Calculated properties

YHBrI (P-6m2), Hf substituting for Y (site 2 of 2), 1 in 8; r²SCAN+D3(BJ); lattice parameter a: 3.866 Å; c lattice constant: 14.81 Å; average bond length at the dopant site (3 nearest neighbors): 2.023 Å; atomic volume change ΔΩ/Ω0: -1.631 %
Ni5In2Sn (Cmmm); r2SCAN; lattice parameter a: 6.573 Å; lattice parameter b: 8.236 Å; c lattice constant: 4.132 Å; D_calc: 9.530 g/cm3; average nearest-neighbor distance: 2.567 Å; mean bond length at the In site for 12-fold coordination: 2.748 Å
monoclinic CaGe2O5, Ge-site Nb (6-fold site), 1 in every 8 substituted; HSE06; lattice parameter a: 6.621 Å; lattice parameter b: 8.877 Å; c lattice constant: 7.014 Å; average bond length at the dopant site (6 nearest neighbors): 2.036 Å; atomic volume change ΔΩ/Ω0: 3.013 %
Ti4N3 (I4/mmm, no. 139); r2SCAN; lattice parameter a: 4.208 Å; c lattice constant: 8.498 Å; D_calc: 5.153 g/cm3; average nearest-neighbor distance: 2.060 Å; shortest interatomic contact: 1.998 Å
LaPd3S4 (Pm-3n, no. 223), S-site P, 1 in every 16 substituted; r2SCAN; lattice parameter a: 6.764 Å; average bond length at the dopant site (3 nearest neighbors): 2.354 Å; atomic volume change ΔΩ/Ω0: -0.054 %
BaAu8Cu4 (C2/m, no. 12); PBEsol; lattice parameter a: 10.53 Å; lattice parameter b: 9.114 Å; c lattice constant: 5.286 Å
In7Te10 (R32, no. 155); HSE06; lattice parameter a: 15.33 Å; c lattice constant: 19.20 Å; vs measured: a = 14.873, c = 18.91 Å (diffraction)
Ba4GeP (P4/mmm), C substituting for P, 1 in 4; PBEsol; lattice parameter a: 5.388 Å; c lattice constant: 7.605 Å; average bond length at the dopant site (8 nearest neighbors): 3.053 Å; atomic volume change ΔΩ/Ω0: -3.673 %
W3Mo5 (Pmm2, no. 25), Mo-site Cr (site 4 of 5), x_Cr = 20%; r2SCAN; lattice parameter a: 3.127 Å; lattice parameter b: 4.419 Å; c lattice constant: 8.832 Å; average bond length at the dopant site (8 nearest neighbors): 2.683 Å; atomic volume change ΔΩ/Ω0: -3.068 %
MgSc2Mn (P4/mmm, no. 123); PBEsol; lattice parameter a: 3.153 Å; c lattice constant: 7.745 Å
BaPtGa3, (100)-cut slab, around 11 Å in thickness; PBEsol; lattice parameter a: 4.473 Å; lattice parameter b: 10.62 Å; average nearest-neighbor distance: 2.694 Å; thickness between the outermost atoms: 9.201 Å
CuO (cupric oxide) (P4_2/mmc, no. 131); r2SCAN; lattice parameter a: 2.894 Å; c lattice constant: 5.124 Å
MgCdZn2Te4 (I-4, no. 82); r2SCAN; lattice parameter a: 6.336 Å; c lattice constant: 12.52 Å
LaTaN2O (Pbcm, no. 57); HSE06; lattice parameter a: 5.677 Å; lattice parameter b: 5.649 Å; c lattice constant: 8.157 Å; D_calc: 9.239 g/cm3; average nearest-neighbor distance: 2.112 Å; shortest interatomic contact: 1.960 Å
Ba2CaTeO6, (110)-cut slab, around 12 Å in thickness; PBEsol; lattice parameter a: 5.918 Å; lattice parameter b: 8.369 Å; average nearest-neighbor distance: 2.121 Å; thickness between the outermost atoms: 11.19 Å
Hf3TiSe4Te4 (P3m1); r²SCAN+D3(BJ); lattice parameter a: 3.803 Å; c lattice constant: 25.90 Å
FeCo7 (Fm-3m), Al substituting for Fe, 1 in 4; r2SCAN; lattice parameter a: 7.055 Å; average bond length at the dopant site (12 nearest neighbors): 2.516 Å; atomic volume change ΔΩ/Ω0: 0.320 %
Hf5TiC3N3 (P3m1, no. 156), C-site O (site 1 of 3), 1 in every 9 substituted; r2SCAN; lattice parameter a: 3.217 Å; c lattice constant: 15.66 Å; average bond length at the dopant site (6 nearest neighbors): 2.344 Å; atomic volume change ΔΩ/Ω0: -0.111 %
In5Ga2As7 (P1, no. 1), As-site Ge (site 7 of 7), 1 in every 14 substituted; r2SCAN; lattice parameter a: 4.217 Å; lattice parameter b: 7.317 Å; c lattice constant: 12.76 Å; average bond length at the dopant site (4 nearest neighbors): 2.543 Å; atomic volume change ΔΩ/Ω0: 0.080 %
W2MoGe3Si3 (I4mm, no. 107); PBEsol; lattice parameter a: 3.250 Å; c lattice constant: 24.04 Å; D_calc: 10.02 g/cm3; average nearest-neighbor distance: 2.608 Å; shortest interatomic contact: 2.585 Å
MgSnO2 (Ama2), N substituting for O (next to 1 Mg and 3 Sn), 1 in 16; HSE06; lattice parameter a: 8.108 Å; lattice parameter b: 7.408 Å; c lattice constant: 9.308 Å; average bond length at the dopant site (4 nearest neighbors): 2.098 Å; atomic volume change ΔΩ/Ω0: 0.548 %
SrGeV2O8 (C2/m); HSE06; lattice parameter a: 8.506 Å; lattice parameter b: 5.505 Å; c lattice constant: 7.164 Å; D_calc: 3.865 g/cm3; average nearest-neighbor distance: 1.778 Å; lattice angle β of the conventional cell: 91.89 deg
Ga2NP (Cm, no. 8); r2SCAN; lattice parameter a: 18.21 Å; lattice parameter b: 3.510 Å; c lattice constant: 5.780 Å
CaCu2S2 (P-3m1, no. 164), S-site O, 1 in every 18 substituted; r2SCAN; lattice parameter a: 3.902 Å; c lattice constant: 6.530 Å; average bond length at the dopant site (4 nearest neighbors): 2.446 Å; atomic volume change ΔΩ/Ω0: 0.766 %
ScTiNi4Al2 (P4/mmm, no. 123), Al-site Cd (14-fold site), 1 in every 8 substituted; r2SCAN; lattice parameter a: 4.195 Å; c lattice constant: 5.995 Å; average bond length at the dopant site (14 nearest neighbors): 2.833 Å; atomic volume change ΔΩ/Ω0: 1.177 %
LuZnSn2 (P4/nmm, no. 129); r2SCAN; lattice parameter a: 4.284 Å; c lattice constant: 9.697 Å; D_calc: 8.915 g/cm3; average nearest-neighbor distance: 2.927 Å; shortest interatomic contact: 2.791 Å
CeCuOS (P4/nmm, no. 129); PBEsol; lattice parameter a: 3.838 Å; c lattice constant: 8.327 Å; D_calc: 6.815 g/cm3; average nearest-neighbor distance: 2.338 Å; shortest interatomic contact: 2.303 Å; vs measured: a = 3.923, c = 8.348 Å (diffraction)
Ca2Zn3Al (P6_3/mmc, no. 194), Zn-site Au, 1 in every 18 substituted; r2SCAN; lattice parameter a: 5.609 Å; c lattice constant: 8.753 Å; average bond length at the dopant site (12 nearest neighbors): 3.005 Å; atomic volume change ΔΩ/Ω0: 0.040 %
SnGe11Si4 (P1, no. 1); PBEsol; lattice parameter a: 3.993 Å; lattice parameter b: 6.920 Å; c lattice constant: 13.72 Å
2H-CuAlO2 (P63/mmc), Li substituting for Cu, 1 in 8; r2SCAN; lattice parameter a: 2.850 Å; c lattice constant: 11.26 Å; average bond length at the dopant site (2 nearest neighbors): 1.847 Å; atomic volume change ΔΩ/Ω0: -0.023 %
Mg4AuSn (R-3m, no. 166), Mg-site Mn (10-fold site), 1 in every 16 substituted; r2SCAN; lattice parameter a: 4.633 Å; c lattice constant: 22.83 Å; average bond length at the dopant site (10 nearest neighbors): 3.038 Å; atomic volume change ΔΩ/Ω0: -0.837 %
MoSTe (P3m1, no. 156), S-site Se (site 1 of 3), 1 in every 12 substituted; r²SCAN+D3(BJ); lattice parameter a: 3.350 Å; c lattice constant: 19.99 Å; average bond length at the dopant site (3 nearest neighbors): 2.559 Å; atomic volume change ΔΩ/Ω0: 0.698 %